Calculated properties

YVGe (001) surface [#129], 7.6 Å film by PBEsol => electron work function 2.56 eV
In3GaAl2As5P [#8] by PET-OMAD-S (machine-learned potential) => bulk modulus K 61 GPa
LaPdAgSn2 [P4/nmm], (100) surface, 6.8 Å film by HSE06 => theoretical VBM–CBM gap 0.00 eV
AlS [#225] by r2SCAN-L => density of electronic states g(E) within roughly 0.4 eV on either side of the Fermi level 0.376 states/eV per atom
Mo8Cr [#139] by SevenNet-l3i5 (machine-learned potential) => minimum optical phonon frequency ω_min at the Γ point (imaginary modes negative) 92.08 cm⁻¹
In4GaAs3Sb2 [#8], neutral In-site vacancy (site 2 of 4), 30-atom cell, from the pure elements by r²SCAN (remark: doubtful) => E_f 3.14 eV
BaNiGe (100) surface [#129], 10.3 Å film by PBEsol => γ_surf 0.75 J/m²
SnGe4Si (010) surface [#8], 4.1 Å film, hydrogen-capped by MACE-MPA-0 (machine-learned potential) => surface formation energy with respect to the bulk and H2 molecules 0.238 J/m²
MoSeTe [#186], substitutional Sb impurity at the Te site, 12.5% Sb by rev-vdW-DF2 => theoretical E_gap (HOMO-LUMO) 0.000 eV
Sn3Ge2Si [#8] by PET-OMAD-S (machine-learned potential) => V/N 27.9 Å^3/atom
CaSc2SiN4 [#63], neutral Ca-site vacancy, 48-atom cell, from the pure elements by MACE-MPA-0 (machine-learned potential) => E_f 3.30 eV
Y2Rh2In (010) surface [#71], 5.8 Å film by HSE06 => theoretical VBM–CBM gap 0.00 eV
Co6Al5Ge [Cmmm] by PBEsol (remark: without LO-TO splitting) => highest phonon wavenumber at q = 0 (without LO–TO splitting) 390 cm⁻¹
Sb6Se2Te7 [P1], Sn substituting for Sb (site 6 of 6), 1 in 12 by HSE06+D3(BJ) => substitution energy E_sub -0.26 eV
Hf4GaAsN2 [#187], neutral Ga on the Hf site (site 2 of 2), 32-atom cell by PBEsol => mean outward NN displacement Δr around the defect 0.081 angstrom, maximum atomic displacement in the host lattice 0.241 angstrom
La2Ni3Si2 [C2/m] by r²SCAN => V/N 17.8 Å^3/atom [expt.: La2Ni3Si2 (P21/c): volume = 18.65 Å³/atom (293 K, diffraction)]
Cs2PbCl6 (10-10) surface [#164], 18.9 Å film by SevenNet-l3i5 (machine-learned potential) => γ_surf 0.06 J/m²
PbZrF6, (110) film, about 9 Å thick by PBEsol => VBM depth below vacuum 8.49 eV
CrAlSe3 [#36], neutral Cr self-interstitial, 30-atom cell by rVV10 => net spin magnetisation per cell 24 μ_B, highest spin moment of any atom 3.693 μ_B
Ru8GeSi7 [P4/mmm], Sb substituting for Si (site 5 of 5), 14.3% Sb by r²SCAN => density of electronic states g(E) within roughly 0.4 eV on either side of the Fermi level 0.253 states/eV per atom
Sc3SnO (100) surface [#127], 12.3 Å film by PBEsol => γ_surf 1.36 J/m²
Y2Cu2Ga [#15] by optPBE-vdW (remark: doubtful: it includes the strain energy of another functional's geometry) => formation energy from the elements -0.42 eV per atom
LuSeO3Cl (010) surface [#62], 6.8 Å film by PBEsol => theoretical lowest direct bandgap 4.467 eV
SnAs, (100) film, about 8 Å thick, with Pb for the outermost Sn by r²SCAN (remark: doubtful) => density of electronic states g(E) within roughly 0.2 eV on either side of the Fermi level 0.241 states/eV per atom